DFT (PBE) gives TiHf2O6 (Immm) an E_form of -3.2 eV atom⁻¹. GW (G0W0 from PBE) gives rubidium hexafluoroarsenate (R-3) (at a pressure of 3 GPa) a calculated band-gap energy of 9.8 eV. GW (G0W0 from PBE) predicts that InGa2N3 (I-4m2) (+1% uniaxial strain along [001]) has a calculated band-gap energy of 1.4 eV. r²SCAN+rVV10 gives Cu2Ga (I4/mmm) a N(E) within ~0.2 eV of EF of 0.235 states/eV per atom and an average Fermi velocity of 11.32 10⁵ m/s. r2SCAN meta-GGA gives sodium sulfate-V an average electron effective mass of 0.52 mₑ. r2SCAN meta-GGA gives thortveitite-type manganese pyrophosphate (C2/m) (at a pressure of 3 GPa) a lattice parameter a of 6.575 Å, a cell parameter along the b axis of 8.492 Å, a c-axis length of 4.507 Å, a ρ of 3.836 g/cc, a mean distance to the closest neighbouring atom of 1.629 Å and an average of the 6 shortest interatomic distances from the Mn site of 2.174 Å. Experimentally, Mn2P2O7 (C2/m) has a = 6.62, b = 8.578, c = 4.538 Å (powder, 296 K, X-ray diffraction, on the paper's own axes). Experimentally, Mn2P2O7 (C2/m) at ambient pressure has a density of 3.707 g/cm³. AM05 predicts that cesium lead iodide (I4/mcm) (+1.2% strain applied along the [100] axis) has a directionally averaged hole effective mass (harmonic mean) of 0.224 mₑ, a ΔE vs. the undeformed cell of 0.213 meV atom⁻¹ and a longitudinal stress in uniaxial tension (+) or compression (−) of 0.116 GPa. vdW-DF predicts that TaHfC2 (P2/m) (uniaxially strained by +3.6% along [100], zero transverse strain) has a N(E) within ~0.4 eV of EF of 0.277 states/eV per atom, a ΔE vs. the undeformed cell of 24.31 meV atom⁻¹ and a longitudinal stress in uniaxial tension (+) or compression (−) of 16.88 GPa. SevenNet-l3i5+D3(BJ) (machine-learned potential) gives 3R-MoSSe (R3m) (+3% uniaxial strain along [11-20], other dimensions held) (remark: without LO-TO splitting) an ω_max(Γ) of 409 cm-1. When MoSSe (P3m1) is measured, the highest zone-centre phonon is 442 cm⁻¹ (film, 1 layer, 10 K, Raman). DFT (PBEsol) gives TaNbP2 (P3m1) a ρ of 7.428 g/cc, a mean distance to the closest neighbouring atom of 2.401 Å, a lattice parameter a of 3.350 Å, a c-axis length of 7.725 Å and an average of the 4 shortest interatomic distances from the P site of 2.418 Å. r2SCAN meta-GGA gives high quartz (silica) an E − E(P6422) of 0.00 meV atom⁻¹. DFT-LDA predicts that ordered W0.75Mo0.25Te2 (P-6m2) has a V/N of 24 A^3/atom. DFT (PBE) predicts that ordered Ga1.5Al0.5O3 (R3) (+3% (0001) biaxial strain) has an ε⊥ (normal to the (0001) plane) of -1.843 %. DFT (PBE) gives LaNi3 (R-3m) (+0.5% biaxial strain in the (0001) plane) a calculated band-gap energy of 0.0 eV. PET-OMat-S+D3(BJ) (machine-learned potential) gives ordered Mg0.5Zn0.5Si0.5Ge0.5O3 (R3) (-1.5% (0001) biaxial strain) a ΔE vs. the undeformed cell of 6.627 meV atom⁻¹ and a mean in-plane stress (negative in compression) of -7.609 GPa. DFT (PBE) gives GaAlSc4N6 (C2/m) a minimum optical phonon frequency ω_min at the Γ point (imaginary modes negative) of 121.0 cm-1. rev-vdW-DF2 gives MoSTe (R3m) (at a pressure of 2 GPa) a V/N of 21 A^3/atom. r2SCAN meta-GGA gives europium selenide (Fm-3m) (remark: doubtful: it includes the strain energy of another functional's geometry) an E_form of -2.3 eV atom⁻¹. When it is measured, the formation enthalpy is -392.4 kJ/mol (rock-salt, 298 K). DFT (PBEsol) gives Al2GaYN4 (P-42m) an E_form of -1.1 eV atom⁻¹. DFT-LDA gives ordered Mg0.5Hg0.5Cl2 (P-4m2) (at a pressure of 2 GPa) a calculated band-gap energy of 2.0 eV. LAK gives HfWO4 (Cmmm) (-1.2% (001) biaxial strain) a N(E) within ~0.2 eV of EF of 0.759 states/eV per atom. DFT (PBEsol) gives ordered Sc0.5In0.5N (R-3m) a V/N of 12 A^3/atom. GFN1-xTB (tight binding) predicts that ordered W0.5Mo0.5SSe (P-6m2) has a bulk modulus of 54 GPa. bond-order (force field) predicts that gallium arsenide (+3% strain applied along the [110] axis) has a V/N of 23 A^3/atom. When unstrained GaAs (F-43m) is measured, the volume is 22.59 Å³/atom (diffraction).